Calculated properties

With r2SCAN+rVV10, we obtain for C6H6Li2O6 (C2/m) (remark: without LO-TO splitting) a highest Γ-point phonon frequency of 3515 cm-1.
Calculations on AuAlTe2 (Ibam) with r2SCAN+rVV10 (remark: without LO-TO splitting) yield a highest Γ-point phonon frequency of 356 cm-1.
With r2SCAN+U, we obtain for CsMnF4·2H2O (C2/c) (remark: without LO-TO splitting) a highest Γ-point phonon frequency of 3464 cm-1.
Calculations on Cr(SO4)F (C2/c) with r2SCAN+U (remark: without LO-TO splitting) yield a highest Γ-point phonon frequency of 1204 cm-1.
Calculations on Mn3Cr3O8 (C2/m) with r2SCAN+U (remark: without LO-TO splitting) yield a highest Γ-point phonon frequency of 661 cm-1.
Calculations on EuYSi4N7 (P63mc) with r²SCAN (remark: has imaginary modes; without LO-TO splitting) yield a highest Γ-point phonon frequency of 1057 cm-1.
With r2SCAN+rVV10, we obtain for YZnInSe3 (Cmcm) (remark: without LO-TO splitting) a highest Γ-point phonon frequency of 234 cm-1.
With r2SCAN+rVV10, we obtain for CuInHfTe3 (Cmcm) (remark: has imaginary modes; without LO-TO splitting) a highest Γ-point phonon frequency of 180 cm-1.
Calculations on vacancy-ordered double perovskite Cs2TeBr6 with r2SCAN+rVV10 (remark: without LO-TO splitting) yield a highest Γ-point phonon frequency of 190 cm-1.
Experiment gives MgS (Fm-3m) a highest zone-centre phonon of 240 cm⁻¹ (infrared spectroscopy). Calculations on MgS (R3m) with r²SCAN (remark: without LO-TO splitting) yield a highest Γ-point phonon frequency of 418 cm-1.
Experiment gives GaP (F-43m) a highest zone-centre phonon of 364.2 cm⁻¹ (far-infrared ellipsometry). Calculations on GaP (P42/mnm) with r²SCAN (remark: without LO-TO splitting) yield a highest Γ-point phonon frequency of 399 cm-1.
Calculations on Cd2Ge2As3P (C2) with r2SCAN+rVV10 (remark: without LO-TO splitting) yield a highest Γ-point phonon frequency of 361 cm-1.